First-principles data

* Y2CTe (10-10) surface in #194: r2SCAN+rVV10 surface energy per unit area 0.9 J m-2
* zincblende GaN: r2SCAN+rVV10 volume 11 Å3/atom; vs experiment: GaN (P63mc): volume 11.52 Å³/atom (diffraction)
* MgCdZn2Te4 in #121: at 0 K, r2SCAN largest linear electro-optic coefficient at constant strain 4.44 pm/V, maximum ratio of clamped n³r to the dielectric constant in the field direction 8.30 pm/V, constant-strain EO figure of merit n³r in the most favorable direction 80.9 pm/V
* PrPd2Sn4 in #63: r2SCAN+rVV10 formation energy from the elements -0.6 eV/atom
* Mg2Cu3Ge in #194: r²SCAN total magnetic moment per atom 0.0 μB/atom
* NdFe2P2 in #139: r²SCAN density 6.51 g cm⁻³, energy relative to competing phases 40 meV/atom, electronic DOS g(E_F) 0.39 per eV per atom
* Rh4Sn3As in #146: r²SCAN incompressibility 101 GPa
* Ag2BeSiTe4 in I-4: HSEsol theoretical E_g (direct) 1.90 eV, density 5.84 g cm⁻³, energy relative to competing phases -13 meV/atom
* Bi2Si3O9 in #176: r²SCAN lattice thermal conductivity along the most conductive direction at 300 K (r2SCAN) 2.79 W/(m K)
* Ag2IrF6 in #12: HSE06 theoretical bandgap 1.7 eV
* YB2C2 in P4/mbm: isotropic Eliashberg theory in PBEsol superconducting critical temperature T_c from the isotropic Eliashberg equations 1.0 K; vs experiment: superconducting temperature 1 K (by heat capacity, on a textured polycrystal)
* CsNbCl6 in C2/c: AMSET (on r2SCAN's bands) electron mobility in the photodiode 0.6 cm²/(V s), hole mobility in the photodiode 0.3 cm²/(V s)
* 1T-HfS2: r2SCAN's bands fitted to HSE06's (with spin-orbit coupling) band-gap energy of the bands employed, from HSE06 with spin-orbit coupling (SOC) 1.57 eV
* Cr4GaAlC2 in P-6m2: r²SCAN largest site-resolved magnetic moment 1.42 Bohr magnetons, magnetisation μ_0M 0.00 T, magnitude of the spin polarisation P at the Fermi energy 0.00 %, energy change from FM to the most stable non-FM ordering -74 meV per magnetic atom
* DyTaO4 in #13: HSE06 (remark: 4f levels left out) theoretical E_g (direct) 6.15 eV
* Nb3Ge2 in #127: r²SCAN incompressibility 187 GPa